[PBE+U] Mn2PdAg3O6 (C2/m): maximum local spin moment = 3.900 μB
[DFT (PBE)] VCr2Sn (Ama2): ΔH_f = 0.13 eV per atom
[DFT-LDA] rock-salt YbSe (Fm-3m): density of states within about 0.2 eV of the Fermi energy = 0.684 states/eV per atom, average band velocity magnitude at E_F = 1.459 10⁵ m/s
[DFT (r2SCAN)] SnO, sheet, +3% uniaxial strain along a shortest lattice vector: ionization potential = 5.72 eV
[GW (G0W0@PBE)] GeHfO4 (Cmmm): computed VBM–CBM gap = 3.27 eV
[HSE06@PBE] GeSi5N8 (No. 82), +3% biaxial strain in (110), no Poisson relaxation: computed VBM–CBM gap = 4.33 eV
[DFT (r2SCAN)] SiC (No. 166): lowest q = 0 optical phonon frequency ν_opt (minus sign if imaginary) = 207.9 cm-1
[DFT (PBEsol)] Sc2Ta2Al3 (No. 191), +1% biaxial strain in (0001), no Poisson relaxation: computed VBM–CBM gap = 0.00 eV
[DFT (r2SCAN)] 4H-Ge (P63/mmc): computed minimum direct energy gap = 0.258 eV
[DFT (PBEsol)] GaInAl2N4 (No. 10) (remark: without LO-TO splitting): ω_max(Γ) = 690 cm-1
[DFT-LDA] MoReS4, free-standing 2D crystal (remark: doubtful: it includes the strain energy of another functional's geometry): ΔH_f = -0.74 eV per atom
[PET-OMat-S (machine-learned potential)] Hg2TeS (R-3m): G_Hill = 13.40 GPa, VRH-averaged elastic modulus E = 37.00 GPa, elastic stiffness constant C11 = 68.26 GPa, elastic stiffness constant C12 = 41.70 GPa, elastic stiffness constant C13 = 44.85 GPa, elastic stiffness constant C33 = 65.84 GPa
[DFT-LDA] CuGaAsCl, free-standing 2D crystal: avg. NN distance r_NN = 2.379 Å, distance between the outermost atomic planes = 3.518 Å, lattice parameter along the a axis = 3.966 Å, average Ga-site bond length (7 nearest neighbors) = 2.819 Å
[r²SCAN+rVV10] LaC6 (No. 221): ΔH_f = 1.86 eV per atom
[DFT (r2SCAN)] Sr3SiS (No. 156), pressurized to 2 GPa: cell volume per atom = 31.2 Å^3/atom
[DFT (PBE)] YbMg2SbBi (P3m1) (remark: without LO-TO splitting): ω_max(Γ) = 224 cm-1
[DFT (PBEsol)] MgZn5O6 (No. 8): computed minimum direct energy gap = 1.235 eV
[DFT (PBE)] rutile TiO2 (P42/mnm), +1.5% biaxial strain in the (100) plane: computed VBM–CBM gap = 1.84 eV [observed: unstrained TiO2 (rutile, P42/mnm): band gap = 3.0 eV]
[DFT (PBE)] Zn2Hg2S3Se (No. 25), +0.8% uniaxial strain parallel to [100]: cell volume per atom = 24.3 Å^3/atom
[RPBE] Ta2NbN3 (P-62m): total DOS at the Fermi energy = 0.120 states/eV per atom
[PET-OMat-S (machine-learned potential)] hexagonal diamond Si (No. 194): bulk modulus = 92 GPa [observed: Si (Fd-3m): bulk modulus = 97.8 GPa]
[PBE+D3(BJ)] Mg2STe (No. 156), (11-20) plane strained biaxially by +2%: cell volume per atom = 27.7 Å^3/atom
[DFT (PBEsol)] YbMg2Sb2 (No. 164), (0001) plane strained biaxially by +0.75%: lowest q = 0 optical phonon frequency ν_opt (minus sign if imaginary) = 79.03 cm-1
[DFT (r2SCAN)] ThGa2 (No. 141): lowest q = 0 optical phonon frequency ν_opt (minus sign if imaginary) = 55.49 cm-1